## CuInO5Sc2 (space group P3m1)
rev-vdW-DF2 results
mean atomic volume: 12.4 A^3/atom

## Cs4F3Br (space group Pmmm)
SevenNet-l3i5 (machine-learned potential) results
mean atomic volume: 35.1 A^3/atom

## Al3BN4 (space group R3m)
HSE06 results
mean atomic volume: 9.3 A^3/atom

## Ta (space group Fm-3m)
MACE-MPA-0 (machine-learned potential) results
mean atomic volume: 18.6 A^3/atom
experiment: Ta (P-421m): volume = 18.34 Å³/atom (diffraction)

## Mo6Nb5Ta (space group Immm), -1.5% biaxial strain in the (100) plane
r2SCAN results
mean atomic volume: 16.5 A^3/atom

## Ag4PdZn4 (space group I4/mmm)
HISS results
mean atomic volume: 15.8 A^3/atom

## Ag2HfO4Pb (space group P-6m2)
PET-OMat-S (machine-learned potential) results
mean atomic volume: 17.1 A^3/atom

## CdPb3Zr5 (space group P63/mcm), -1% biaxial strain in the (0001) plane
PBEsol results
mean atomic volume: 21.6 A^3/atom

## L21 Ag2GdIn
r2SCAN results
mean atomic volume: 21.4 A^3/atom
experiment: volume = 21.12 Å³/atom (diffraction)

## Al3CuMo2 (space group P4/mmm), +1% biaxial strain in the (001) plane
PBEsol results
mean atomic volume: 14.8 A^3/atom

## CoFe3Mn3Pt (space group P4mm)
PET-OMat-S (machine-learned potential) results
mean atomic volume: 11.9 A^3/atom

## C10H6I2N2O4 (space group P-1)
r2SCAN+D4 results
mean atomic volume: 13.2 A^3/atom

## ordered Sc0.25Al0.75N (space group P-43m)
AM05 results
mean atomic volume: 11.4 A^3/atom

## AlCoCuNi (space group Pmmm)
SevenNet-0 (machine-learned potential) results
remark: doubtful: it relaxed to a cell whose proportions differ from the given one's by over 8%
mean atomic volume: 11.6 A^3/atom

## AlCd3Pd4 (space group I4/mmm)
r2SCAN results
mean atomic volume: 16.3 A^3/atom

## GaRu4Y4 (space group C2/m)
r2SCAN results
mean atomic volume: 21.3 A^3/atom

## C2N2O6Se2 (space group C2/c)
MACE-MPA-0+D3(BJ) (machine-learned potential) results
remark: doubtful: it relaxed to a cell whose proportions differ from the given one's by over 8%
mean atomic volume: 16.2 A^3/atom

## Ge6Si5Sn (space group C222)
PET-OMat-S (machine-learned potential) results
mean atomic volume: 23.1 A^3/atom

## AgAlSe2 (space group Fdd2)
r2SCAN results
mean atomic volume: 24.6 A^3/atom
experiment: AgAlSe2 (I-42d): volume = 23.83 Å³/atom (diffraction)

## ordered Hf1.5Zr0.5As2O (space group Amm2)
PBEsol results
mean atomic volume: 27.1 A^3/atom

## Ca3GeO5 (space group P-43m), -0.5% biaxial strain in the (001) plane
r2SCAN results
mean atomic volume: 14.4 A^3/atom

## ordered SrHf0.5Ti0.5Se3 (space group P4mm), at 1.5 GPa
r2SCAN results
mean atomic volume: 26.1 A^3/atom

## trigonal Bi2Ge2Te5, -2.4% biaxial strain in the (0001) plane
rev-vdW-DF2 results
mean atomic volume: 30.5 A^3/atom

## AgCuF8Ti (space group P3m1), at 12 GPa
r2SCAN results
mean atomic volume: 11.6 A^3/atom

## AgHfZr (space group P4/nmm)
PET-MAD-S 1.6 (machine-learned potential) results
mean atomic volume: 20.9 A^3/atom

## Pt3V (space group P63/mmc)
PBEsol results
mean atomic volume: 14.4 A^3/atom
experiment: Pt3V (Pm-3m): volume = 14.49 Å³/atom (diffraction)

## Hg2NaSb2Tl (space group P-3m1)
vdW-DF2 results
mean atomic volume: 34.5 A^3/atom

## LaCdAg3Si2 (space group Amm2)
PBEsol results
mean atomic volume: 18.9 A^3/atom

## Fe5GeMn6 (space group Immm)
PET-OMat-S (machine-learned potential) results
mean atomic volume: 11.5 A^3/atom

## In4SiTi5 (space group P4/mmm)
MACE-MPA-0 (machine-learned potential) results
mean atomic volume: 18.2 A^3/atom

## Ga2IrNi2PtTi2 (space group P-4m2)
r2SCAN results
mean atomic volume: 13.7 A^3/atom

## AsCd6Cs3P5Rb3 (space group P31m), -0.75% uniaxial strain along [1-100]
PBEsol results
mean atomic volume: 30.7 A^3/atom